DFT results

Formula; Symmetry; Case; experimental value; Functional; Remark; Result
α-quartz germanium dioxide; P3₂21; -; GeO2 (P42/mnm): static permittivity = 14.5 (single crystal, in the basal plane, infrared reflectance); PBEsol; -; static dielectric constant κ 6.4
rhombohedral TiTaC₂(101̄0) surface; R3̄m; 4.5 Å film; -; PBEsol; -; electronic DOS in a window of about ±0.2 eV centered on the Fermi energy 0.708 states/eV per atom
anatase TiO2; I41/amd; -; band gap = 3.2 eV (anatase); r2SCAN+rVV10; -; calculated band gap 2.59 eV
monoclinic ScGaAl₂N₄; Pm; neutral interstitial N, 32-atom cell, from the pure elements; -; PBEsol; -; E_form 2.89 eV
tetragonal Cu₂Al₃; I4/mmm; substitutional Cd on the Al site (next to 8 Al and 4 Cu), 1 in 15; -; LDA; -; electronic DOS in a window of about ±0.4 eV centered on the Fermi energy 0.337 states/eV per atom
In₂AlSe₃; -; 2D sheet; -; PBE; -; electron affinity 3.93 eV
chromium(III) chloride; -; 2D sheet; -; HSE06; -; largest on-site spin moment 2.798 Bohr magnetons
cubic copper ferrite; Fd3̄m; -; -; PBEsol; -; "electronic DOS in a window of about ±0.4 eV centered on the Fermi energy 0.802 states/eV per atom; DOS spin polarization near EF -86.74 %; largest on-site spin moment 1.326 Bohr magnetons"
AsSbSTe₂; -; 2D sheet, under +1.5% of biaxial strain in its plane; -; HSE06@PBE; doubtful; electron affinity 4.71 eV
Sb2Se3; -; neutral Sb vacancy (3-fold site) in a sheet, 30-atom cell, Se-rich; -; LDA; doubtful: it includes the strain energy of another functional's geometry; E_form 2.04 eV
RbBF4; Cmcm; neutral F vacancy (site 2 of 2), 36-atom cell, from the pure elements; -; PBEsol; -; E_form 6.51 eV
monoclinic In₂AlPAs₂; Cm; -; -; PBE; -; "cell parameter a 13.92 Å; b 4.210 Å; c-axis length 5.957 Å; angle β between the conventional lattice vectors a and c 115.2 degrees"
3R-MoSe2; R3m; sheet, 3 layers; -; LDA; doubtful; electron affinity 4.10 eV
rhombohedral KCu₃O₂; R3̄m; neutral interstitial Cu, 24-atom cell; -; PBEsol; -; largest host-atom relaxation distance 2.185 Å
niobium; -; (111)-oriented slab, about 8 Å thick; -; PBEsol; -; "cell parameter a 4.620 Å; mean nearest-neighbor separation 2.673 Å; distance between the outermost atomic planes 6.909 Å"
Ru6Ga5Al; Pmmm; -; -; r²SCAN; -; formation energy from the elements -0.39 eV per atom